Simulation summary

Crystal; Symmetry; Case; measured; Theory; Remark; Result
added Mo atom in a-NbN; -; geometry-optimized from the largest cavities, site average; -; r2SCAN; a learned potential made the glass; "Bader charge of Mo at the saddle point of the lowest-barrier hop 0.72 e; QTAIM atomic volume of Mo at the saddle point of the hop with the smallest migration barrier 15.5 Å3; Mo magmom at the transition state of the easiest hop 0.0 μ_B; nearest-neighbour distance of Mo at the saddle point of the lowest-barrier hop 2.03 Å"
amorphous SiOₓ with x = 1.5 (modelled as Si44O66); -; reaction Si-Si + NH3 → Si-NH2 + H-Si of one molecule with one Si-Si bond, at one 2.42 Å bond picked for a low transition state, with the attacked Si bonded to 2 O and 2 Si, and the leaving Si to 2 O and 2 Si at angles of 102°, 111° and 117° to the bond; -; PBE0-D3(BJ) on r2SCAN+rVV10 geometries; "not checked against measurements; the glass is a bond-switching model"; relative energy ΔE of the reactant complex (free gas + empty glass = 0) -0.23 eV
conversion of the ring species cyclo[CH₂CH₂CH₂CH₂CH₂CH]* to cyclo[CH₂CH₂CH₂CH₂CHCH]* with release of H* onto Ru(101̄1); -; -; -; optB88-vdW//rev-vdW-DF2; not checked against measurements; reaction energy with each species adsorbed separately -0.48 eV
OH-terminated amorphous HfO₂ (6.7 OH nm⁻²); -; "reaction [C4H10O3Si]H* + HfCp(NMe2)3 → [C4H10O3Si]Hf(C5H5)(NMe2)2* + HNMe2 (HfCp(NMe2)3 = (cyclopentadienyl)tris(dimethylamido)hafnium) at a full inhibitor layer of butyltrihydroxysilane (bound by Si(nBu)(OH)3 + OH* → SiC4H11O3* + H2O; 4.2 per nm²), less one molecule per cell,, surface cell area 1.19 nm²"; -; rev-vdW-DF2//r2SCAN+rVV10; "not checked against measurements; one patch of a glass that a learned potential made; the reference layer relaxed to a lower form; the separated products may be too high"; ΔE_rxn (separated reactants → separated products) -1.21 eV
t-Hf₀.₂₅Zr₀.₇₅O₂:Sr (P42/nmc) with 3.12% Sr on the cation sublattice and 1.56% charge-compensating V_O on the O sublattice; -; fully relaxed Zr₂₄Hf₇SrO₆₃ supercell, one special quasi-random structure; -; LDA; not checked against measurements; "shortest cell edge in the pseudocubic setting 5.049 Å; intermediate-length cell edge in the pseudocubic setting 5.056 Å; longest pseudocubic axis 5.091 Å"
hydroxylated monoclinic ZrO₂(1̄11) facet bearing 4.5 bridging OH groups per square nanometer; -; "reaction O-H* + HfCl4 → O-HfCl3* + HCl at a full inhibitor layer of butylphosphonic acid (bound by BuPO3H2 + OH* → PC4H10O3* + H2O; 4.5 per nm²), less one molecule per cell,, surface cell area 1.33 nm²"; -; r2SCAN+rVV10; "not checked against measurements; from a constrained structure, not a true saddle; the reference layer relaxed to a lower form; the true top may be higher"; "ΔE‡ relative to the separated reactants 0.15 eV; activation barrier relative to the adsorbed state 0.62 eV; change in transition-state energy on inhibition, inhibited minus uninhibited, most favourable site on each surface 2.51 eV"
bare W(110) against amorphous Si₃N₄ having 4.3 NH₂ and 4.3 NH sites per nm²; -; "initial uptake of Si2Cl6 after the inhibitor aniline (100 Pa; a full layer wherever it stays), precursor partial pressure 10 Pa"; -; transition-state theory on r2SCAN+rVV10 (no better than guessing on published processes); "this method missed its lab check on sticking probabilities; first steps on ideal surfaces, not a film's selectivity; one patch of a glass that a learned potential made; the slab has a lower form; this approach missed its lab check on selectivity; uptake on W(110) is rough"; "base-10 logarithm of the uptake rate on W(110) relative to Si₃N₄ at 250 °C 1.7; base-10 logarithm of the uptake rate on W(110) relative to Si₃N₄ at 400 °C 2.3"
silicon-doped ZrO₂, antipolar orthorhombic phase (Pbca), dopant concentration 6.25% of cation sites; -; in-plane lattice fixed to the polar phase's (001) plane at -1% biaxial strain, most stable orientation of this phase, one Zr₃₀Si₂O₆₄ special quasirandom structure; -; r2SCAN+rVV10; not checked against measurements; "shortest cell edge in the pseudocubic setting 4.998 Å; intermediate-length cell edge in the pseudocubic setting 5.073 Å; longest pseudocubic axis 5.253 Å"
low-density amorphous InGaZnO₄ (5.53 g/cm³); -; metal atom (of those within 4 Å) whose 1s level changes most at an O vacancy (charge +2); -; LAK ΔSCF on r2SCAN geometries; "not checked against measurements; a learned potential made the glass; without the cell's charged background, about 0.2 eV higher per unit of positive charge; some sites include a lasting rearrangement of the glass"; "mean In 3d core-level binding-energy shift over the 7 sites bonded to 4 O (relative to the In mean in the defect-free film) 0.64 eV; mean In 3d core-level binding-energy shift over the 6 sites bonded to 5 O (relative to the In mean in the defect-free film) 0.36 eV; mean Zn 2p core-level binding-energy shift over 8 Zn sites (relative to the Zn mean in the defect-free film) 0.83 eV; Zn 2p CLS (min. of 8 Zn sites, site BE minus average Zn BE in the defect-free film) 0.57 eV; highest Zn 2p core-level shift among 8 Zn sites, relative to the mean Zn 2p binding energy of the defect-free film 1.14 eV"
amorphous ternary oxide containing gallium and zinc in a mole ratio of 1 to 5; -; "O atom (bonded to 4 Zn; 2.31 Å from the defect) at interstitial H (charge +1; as a hydroxyl; nearest metals Zn at 2.3 Å, Zn at 2.4 Å, Zn at 2.5 Å, Zn at 2.7 Å and Zn at 2.7 Å)"; -; r2SCAN; "such values missed their lab check; a learned potential made the glass; includes a lasting rearrangement of the glass"; "¹⁷O C_Q -2.00 MHz; EFG asymmetry parameter η 0.80"
the gas-phase reaction Al(CH3CH(CH2)CH3)2(CH3) → AlH(CH3CH(CH2)CH3)(CH3) + CH3C(CH2)CH3; -; -; -; r2SCAN-D4//PBE0-D3(BJ); "the same calculation in ωB97M-V missed its lab check on main-group barriers; the saddle lies below the separated products"; activation enthalpy ΔH‡ at 298 K, one step 85.6 kJ/mol
gas-phase dissociative ionization e⁻ + n-C5H12 → CH3CHCH2CH2CH3⁺ + H + 2 e⁻; -; parent molecule: pentane; -; PBE0-D3(BJ)//ωB97X-D3(BJ); -; minimum energy thermochemically required for the reaction at 0 K 11.04 eV
wurtzite Al₀.₇₅Sc₀.₂₅N with 8.33% of the anions replaced by As; -; fully relaxed Al₃₆Sc₁₂N₄₄As₄ supercell, one special quasi-random structure; -; LDA; the same calculation in r2SCAN+rVV10 missed its lab check; piezoelectric coupling coefficient k_t^2 16.3 %
a 5-atom Mo cluster on Pt(111); -; lowest heaped or upright form; -; r2SCAN+rVV10; the program warned about an electronic state; "shortest Mo-Mo distance in the cluster 2.38 Å; shortest interatomic distance to Pt in the surface 2.54 Å; net Bader charge of the cluster 2.39 e; cluster net spin magnetic moment from Hirshfeld analysis 0.7 μ_B; cluster–substrate binding energy excluding the relaxation of the detached cluster (positive = bound) 14.44 eV"
vanadium pentafluoride (VF₅); #62; -; volume 14.16 Å³/atom (diffraction); rev-vdW-DF2; has imaginary modes; atomic volume 14.1 A^3/atom
trigonal lithium niobate; -; La substitutional on Nb; -; HSE06; -; "q_max (stable charge states) 4 e; lowest stable charge state -2 e"
water-solvated Si(OSiH₃)₃-OSiH₃; -; reactant, before attack at the bond written as a dash; -; B3LYP-D4/C-PCM; -; r(Si–O_leaving) 1.620 Å
Mo(110) with one threefold-site O atom per two top-layer Mo atoms (2×1 periodicity); -; "surface Mo atom (bonded to O and 10 Mo, and to C of the adsorbate; 1.2 Å below the adsorbate-free surface's top heavy atom) beside intact adsorbed 3-hexyne, at a coverage of 0.89/nm²"; -; r2SCAN ΔSCF on r2SCAN+rVV10 geometries; "its lab check passed, but had no case like this; a bond of the surface opens"; "Mo 3d5/2 XPS peak position on a Fermi-referenced binding-energy scale calibrated with one measured line 227.95 eV; molybdenum 3d5/2 core-electron binding energy shift (ΔCEBE) from the same level in the substrate 0.06 eV; Mo 3d5/2 initial-state shift vs. the substrate line 0.04 eV; ΔBE_final(Mo 3d5/2) vs. substrate peak 0.02 eV"
TiF* dissociation to Ti* and F* on the Al-terminated Al₃Ti(110) surface; -; -; -; r2SCAN+rVV10//rev-vdW-DF2; this method puts whole depositions too far uphill; reaction energy with each species adsorbed separately 0.92 eV
the reaction MoO2(NH3)Br* → MoO2(NH3)* + Br* on Mo/N-terminated β-Mo2N(001); -; -; -; RPBE//rev-vdW-DF2; this method puts whole depositions too far uphill; reaction energy with each species adsorbed separately -0.43 eV
Cu(111) (clean surface); -; "reaction [C2H5O]* + Ru(EtCp)2 → EtCp* + [C2H5O]Ru(EtCp) (Ru(EtCp)2 = bis(ethylcyclopentadienyl)ruthenium) at a full inhibitor layer of ethanol (bound by EtOH → C2H5O* + ½ H2; 4.7 per nm²), less one molecule per cell,, 1.48 nm² supercell, gas pressure 10 Pa"; -; transition-state theory on optB88-vdW//r2SCAN+rVV10; "not checked against measurements; a lower path may exist; an inhibitor lifts off the surface, over an unknown barrier; from a constrained structure, not a true saddle; with estimated vibrations"; "lg(r_net / s⁻¹) per site, competing pathways excluded, T = 150 °C -19.7; lg(r_net / s⁻¹) per site, competing pathways excluded, T = 250 °C -15.6; lg(r_net / s⁻¹) per site, competing pathways excluded, T = 350 °C -13.0"
Al₀.₂₅Ga₀.₇₅As grown pseudomorphically on GaAs(001); -; mean line of the regular Ga atoms inside the Al0.25Ga0.75As in a stack; -; PBEsol ΔSCF on HSE06 geometries; "one small model of the interface; the alloy is an ordered stand-in; includes this model's interface dipole"; core-level shift (CLS) of Ga 2p from its mean binding energy at interior sites of the GaAs 0.04 eV
amorphous In-Ga-Zn-O (In:Ga:Zn = 2:3:1); -; "O atom (bonded to 3 Ga; 2.68 Å from the defect) at interstitial H (charge +1; as a hydroxyl; nearest metals Ga at 2.6 Å, Zn at 2.6 Å, Ga at 2.6 Å, Ga at 2.9 Å and Ga at 3.3 Å)"; -; LAK on r2SCAN geometries; "such values missed their lab check; a learned potential made the glass"; ¹⁷O C_Q 5.33 MHz
isolated Al atom on defective free-standing ML 1T-HfSe₂ (one V_Se, upper Se sublayer); -; -; -; rev-vdW-DF2 on r2SCAN+rVV10 geometries; the same calculation in r2SCAN+rVV10 missed its lab check; "E_b at the lowest-energy site, relative to the free atom (positive = bound) 2.45 eV; transition-state energy for penetration relative to the free atom -0.88 eV; energy change from an adatom on the pristine sheet to the most stable site -0.07 eV; E_TS for penetration vs. adatom on the pristine sheet 1.51 eV"
TiSi2; Fddd; C54 structure, axes b < a < c, in tension along [001], other stresses relaxed; -; r2SCAN; -; "E_strain at tensile strain ε = 1% 1.8 meV per atom; E_strain at tensile strain ε = 2.5% 10.7 meV per atom; E_strain at tensile strain ε = 5% 38.9 meV per atom; E_strain at tensile strain ε = 7.5% 80.0 meV per atom"
initially bare Si(100), with buckled dimers (p(2×2)), then modified (added F: 10.2 per nm²); -; recoil ejection of SiF2 from the surface, kick along the outward normal to the group SiF2 as a whole, which has 2 Si-Si bonds to the surface and whose Si lies 1.49 Å below the highest atom, 1.18 nm² cell at 0 K, one trajectory after a recoil of 5.413 eV; -; r2SCAN molecular dynamics; -; force pulling the SiF₂ fragment back toward the surface at 244.73 fs 0.03 eV/Å
hydroxylated anatase TiO2(001), with 4.7 terminal OH per nm²; -; "C atom (in C9H21O3Ti; bonded to 3 H and C; one of 6 alike) of the adsorbed product of the step O-H* + Ti(OiPr)4 → O-Ti(OiPr)3* + iPrOH, coverage 0.78 per nm²"; -; PBEsol ΔSCF on r2SCAN+rVV10 geometries; "not checked against measurements; the real surface's full reconstruction is left out; the product may have lower forms"; core-level C 1s binding-energy shift (relative to C bonded to 3 H and C in gaseous Ti(OiPr)4) -0.50 eV
β-Si3N4; P63/m; Rh on Si's site, in its lowest form at each charge; -; HSE06; "the supercell may bias an open shell's anisotropy; not checked against measurements"; "shift of the defect formation energy on -1.5% hydrostatic volume change, q = -1, Fermi level pinned at the valence band maximum 202 meV; shift of the defect formation energy on +1.5% hydrostatic volume change, q = -1, Fermi level pinned at the valence band maximum -211 meV; change in defect formation energy at -2% biaxial strain in the (001) plane for charge state -1, with the Fermi level at the VBM 252 meV; change in defect formation energy at +2% biaxial strain in the (001) plane for charge state -1, with the Fermi level at the VBM -412 meV; E_form(ε = -1%) − E_form(ε = 0), uniaxial σ ∥ [100], q = -1, E_F = E_V, lowest-energy orientation -26 meV; E_form(ε = +1%) − E_form(ε = 0), uniaxial σ ∥ [100], q = -1, E_F = E_V, lowest-energy orientation -170 meV"
amorphous In-Ga-Zn-O (In:Ga:Zn = 10:1:1); -; "O atom (bonded to 4 In; 3.47 Å from the defect) at interstitial H (charge -1; as H on metal; nearest metals In at 1.9 Å, In at 2.0 Å, Ga at 2.8 Å, Ga at 3.0 Å and In at 3.1 Å)"; -; HSE06 on r2SCAN geometries; "such values missed their lab check; a learned potential made the glass; usually not the lowest form at this charge"; ¹⁷O C_Q 2.38 MHz
CF₃C(O)₂CC(CF₃)O on Rh(211); -; -; -; rev-vdW-DF2; this method missed its lab check; formation energy with H₂O(g), CH₄(g), HF(g) and H₂(g) as reference species 9.62 eV
water attack on SiHF₂-H with Si–H bond rupture in aqueous media; -; 3 additional explicit water molecules, pure water, associative mechanism; -; ωB97M-V/SMD//B3LYP-D4; "this method missed its lab check; a structure keeps a stray imaginary mode"; electronic energy change on forming the intermediate adduct from the isolated reactants -24.9 kJ/mol
La(Zr) substitutional point defect at the 180° domain wall with (100) wall plane in FE orthorhombic Pca2_1 ZrO₂; -; no sign change of the tetragonal X_2⁻ mode, polar layers in register, net charge -1, defect at fractional position (0, 0, 0) of the nonpolar parent, wall area 51 Å² per defect; -; LDA on r2SCAN+rVV10 geometries; "not checked against measurements; uncorrected for its images' field, which can attract the wall"; magnitude of ΔE between the domains on either side of the wall 0.007 eV